Simulation summary

BaPbBr6 (space group R-3m) was studied in WC (remark: doubtful: the cell is unstable against strain in DFT), where its c11 equals 14.03 GPa, its c12 equals 24.60 GPa, its c13 equals 24.79 GPa, its c33 equals 65.25 GPa and its c44 equals 10.58 GPa.
InGaNSb (space group Pmm2, no. 25) was studied in DFT (PBEsol) (remark: doubtful: the pseudopotential, basis or grid may have caused an error), where its min. optical phonon freq. at Γ (imag. as negative) equals -50.25 cm-1.
ScFeO₃ (space group R3m, no. 160) was studied in DFT (PBEsol), where its V/N equals 10.7 Å³ per atom.
HfC (space group Fm3̄m, no. 225) (with the lattice vectors of TaC) was studied in optB88-vdW (remark: without LO-TO splitting), where its highest Γ-point phonon frequency equals 512 cm-1.
Sr2TiMoO6 (space group I4/m) (-3% uniaxial strain along [100]) was studied in DFT (PBE), where its lattice constant c equals 8.007 Å, its mass density equals 5.576 g cm⁻³, its mean nearest-neighbour (NN) spacing equals 2.123 Å, its minimum first-shell coordination distance d_min of Sr equals 2.710 Å, its first-shell Sr bond distance (max.) equals 2.905 Å and its average Poisson strain equals 0.842 %.
Within r2SCAN meta-GGA, AuIn (space group P3m1, no. 156) is found to have a near-Fermi-level density of states (DOS, window half-width ≈ 0.2 eV) of 0.396 states/eV per atom.
Tl₃AsS₃ (space group R3m, no. 160) (under 1 GPa) was studied in DFT (PBE), where its V/N equals 27.5 Å³ per atom. When Tl3AsS3 (R3m) at ambient pressure is measured, the volume is 26.41 Å³/atom (diffraction).
Within PBE+U, Na3Li2FeO4 (space group Pmn21) is found to have a formation energy from the elements of -1.78 eV atom⁻¹.
Sc2In3GaN6 (space group Cm) (+1.2% biaxial strain in the (001) plane) was studied in DFT-LDA (remark: doubtful), where its harmonic average of the effective mass of holes over crystal directions equals 0.732 m0.
WN₂ (space group Fd3̄m, no. 227) (uniaxial strain ε = +3% along [001]) was studied in DFT (PBE) (remark: doubtful), where its orientationally averaged electronic relative permittivity εr,∞ equals 12.38 and its directionally averaged long-wavelength refractive index equals 3.518.
Sn₆SiC₅ (space group Cm, no. 8) was studied in WC (remark: doubtful: it includes the strain energy of another functional's geometry), where its formation energy from the elements equals 0.92 eV atom⁻¹.
TaMo5N6 (space group C2/m) (-2.4% uniaxial strain along [010]) was studied in DFT (PBEsol), where its first-shell N bond distance (max.) equals 2.209 Å and its average Poisson strain equals 0.607 %.